When a (110)-oriented surface of intermetallic Hf2ZnIn [P4/mmm] (d_slab = 8.5 Å) is calculated with DFT-LDA, the E_vac − EF is 4.16 eV.
When a neutral arsenic antisite on the phosphorus site (site 1 of 3) in ordered NbAs0.25P0.75 [Pc] (32-atom simulation cell) is calculated with HSE06 hybrid DFT (remark: doubtful), the theoretical energy gap between occupied and unoccupied states is 0.251 eV.
When a neutral vanadium-site vacancy in cubic perovskite potassium vanadium trifluoride (40-atom simulation cell) is calculated with DFT (PBEsol) (remark: not the ground state), the theoretical largest energy gap near the Fermi level is 0.400 eV and the theoretical energy gap between occupied and unoccupied states is 0.000 eV.
We ran r2SCAN meta-GGA on HfNb2Ti3C6 [C2/m] and found that its cell parameter a is 5.439 Å, its b is 9.426 Å and its c is 5.413 Å.
When a (100)-oriented surface of triclinic iridium ditelluride [P-1] (d_slab = 9.1 Å) is calculated with r2SCAN meta-GGA, the surface energy γ is 0.86 J/m2.
When tin incorporated on the silicon sublattice in Fe2La2GeSi [P4mm] (substituted fraction x = 1/4) is calculated with HISS+SOC (remark: doubtful: the cells may be in different spin or electronic states, so their differences needn't come from the stated change), the electronic DOS in a window of about ±0.4 eV centered on the Fermi energy is 0.537 states/eV per atom.
When a (110)-oriented surface of intermetallic RuCo2Al3 [P4/mmm] (d_slab = 6.1 Å) is calculated with DFT (PBEsol), the electronic DOS in a window of about ±0.2 eV centered on the Fermi energy is 1.075 states/eV per atom.
We ran vdW-DF3-opt2 on a (110)-oriented surface of potassium antimonide (K3Sb2) [C2/c] (d_slab = 6.4 Å) (remark: doubtful: it includes the strain energy of another functional's geometry) and found that its surface energy γ is 0.23 J/m2.
We ran HSE06 hybrid DFT on a (100)-oriented surface of ruthenium aluminum phosphide (Ru2AlP) [Cmcm] (d_slab = 7.7 Å) (remark: doubtful) and found that its electronic DOS in a window of about ±0.2 eV centered on the Fermi energy is 0.225 states/eV per atom.
We ran GW (G0W0 from r2SCAN) on r-boron nitride [R3m] and found that its theoretical largest energy gap near the Fermi level is 5.774 eV and its theoretical energy gap between occupied and unoccupied states is 5.774 eV. Measurements on BN (R3m) find an optical gap of 5.95 eV (3-layer polytype, 8 K, micro-photoluminescence).
When a neutral rhodium-site vacancy in silver rhodium chloride (Ag2RhCl6) [R-3] (36-atom simulation cell) is calculated with rMS-RPBEl, the electronic DOS in a window of about ±0.4 eV centered on the Fermi energy is 0.603 states/eV per atom.
When Yb5Si3 [P63/mcm] is calculated with PET-OMat-S (machine-learned potential), the K0 is 79 GPa.